Computed values

## GaScO₃ (Cm, no. 8), -0.8% isotropic strain within the (010) plane
r²SCAN results
energy relative to the unstrained structure: 1.568 meV per atom
direction-averaged in-plane stress σ_ip (positive for tension): -2.824 GPa

## CoFe₂Mn (C2/m, no. 12)
LDA results
magnetic moment per atom: 2.16 μ_B/atom

## fcc LaH₃, uniaxial [110] strain of -1%
MACE-MPA-0 (machine-learned potential) results
volume: 10.7 Å³/atom

## ordered Mg₀.₅Hg₀.₅S (R3m, no. 160), +1.5% isotropic strain within the (0001) plane
r²SCAN results
computed direct gap E_g,dir: 1.065 eV

## cubic WO₃, uniaxial [110] strain of -2%
GGA-PBEsol results
energy relative to the unstrained structure: 4.091 meV per atom
uniaxial normal stress (compression negative): -4.612 GPa

## FeCoPtNi (P2/m)
GGA-PBEsol results
lattice constant a: 4.359 Å
b: 2.632 Å
lattice constant c: 4.418 Å
calculated density: 12.69 g/cm³
avg. NN distance r_NN: 2.546 Å
angle β between the conventional lattice vectors a and c: 107.9 degrees

## gamma-TiAl (P4/mmm)
GGA-PBEsol results
remark: without LO-TO splitting
highest phonon wavenumber at q = 0 (without LO–TO splitting): 309 cm-1

## cubic SnSrO₃ (Pm3̄m, no. 221)
GGA-PBE results
remark: doubtful
hole effective mass (harmonic mean over directions): 1.040 m_0

## ScGe₂SbTe₅ (P3m1, no. 156)
r2SCAN+rVV10 results
computed direct gap E_g,dir: 0.360 eV

## MgTe (P6₃mc, no. 186), at 3 GPa
r²SCAN results
hole effective mass (harmonic mean over directions): 0.513 m_0

## fluorite-type Al₂Au
PET-MAD-S 1.6 (machine-learned potential) results
min. optical phonon freq. at Γ (imag. as negative): 212.9 cm-1

## ordered Ge₀.₇₅Si₀.₂₅ (P3̄m1, no. 164), -1% isotropic strain within the (112̄0) plane
LDA results
remark: without LO-TO splitting
highest phonon wavenumber at q = 0 (without LO–TO splitting): 407 cm-1

## HgGa (P2₁3, no. 198), uniaxial [001] strain of -1%
GGA-PBE results
calculated density: 9.643 g/cm³
avg. NN distance r_NN: 2.962 Å
d_min(Ga–first shell): 2.962 Å
maximum first-shell bond length around gallium: 3.559 Å
mean ε_trans: 0.545 %

## Co (Fd3̄m, no. 227)
MEAM (force field) results
G_H: 88.23 GPa
VRH-averaged elastic modulus E: 227.8 GPa
c11: 280.6 GPa
c12: 131.9 GPa
c44: 98.89 GPa
ν_H: 0.291
measured: Co (P63/mmc): shear modulus 77.5 GPa (0 K), Young's modulus 206.84 GPa (in tension), Poisson's ratio 0.32 (single crystal, Voigt-Reuss average of measured single-crystal constants)

## Sn₂PbBaO₆ (Cm, no. 8)
GGA-PBEsol results
remark: doubtful: it relaxed to a cell whose proportions differ from the given one's by over 8%
computed bandgap energy: 1.07 eV

## ordered W₀.₈Mo₀.₂N (P6̄m2, no. 187), -2% isotropic strain within the (0001) plane
GGA-PBEsol results
strain along the (0001) plane normal: 1.325 %

## TlCr₂ (I4/mmm, no. 139), +3% isotropic strain within the (001) plane
GGA-PBE results
volume: 15.6 Å³/atom

## AlIn₅As₆ (P4̄m2, no. 115)
GGA-PBEsol results
E_form: -0.23 eV atom⁻¹

## ordered Si₀.₅Ge₀.₅ (P3m1, no. 156), +0.8% isotropic strain within the (0001) plane
PET-OMAD-S (machine-learned potential) results
energy relative to the unstrained structure: 1.482 meV per atom
direction-averaged in-plane stress σ_ip (positive for tension): 1.375 GPa

## Ta₂Mg₄S₉ (P3̄c1, no. 165)
GGA-PBEsol results
calculated density: 4.209 g/cm³
avg. NN distance r_NN: 2.429 Å
lattice constant a: 6.290 Å
lattice constant c: 17.22 Å
⟨d⟩ from the S site to its 4 NNs: 2.531 Å

## ilmenite NaBiO3 (R-3)
GGA-PBE results
electron effective mass m*: 0.36 m_0

## TaZrSi₂ (Pmmn, no. 59)
GGA-PBE results
D(E) averaged from about 0.2 eV below to about 0.2 eV above E_F: 0.420 states/eV per atom

## TaZrYLu (Pmm2, no. 25), at 4 GPa
PW91 results
D(E) averaged from about 0.2 eV below to about 0.2 eV above E_F: 0.977 states/eV per atom
Fermi-surface average of v_F: 2.559 10⁵ m/s

## delta-MgB₂H₈, +0.5% isotropic strain within the (100) plane
r²SCAN results
lattice constant c: 5.610 Å
calculated density: 0.959 g/cm³
avg. NN distance r_NN: 1.289 Å
d_min(B–first shell): 1.206 Å
maximum first-shell bond length around boron: 1.221 Å
strain along the (100) plane normal: -0.471 %
measured: unstrained MgB2H8 (δ, P42nm): a = 5.436, c = 6.147 Å, density 0.987 g/cm³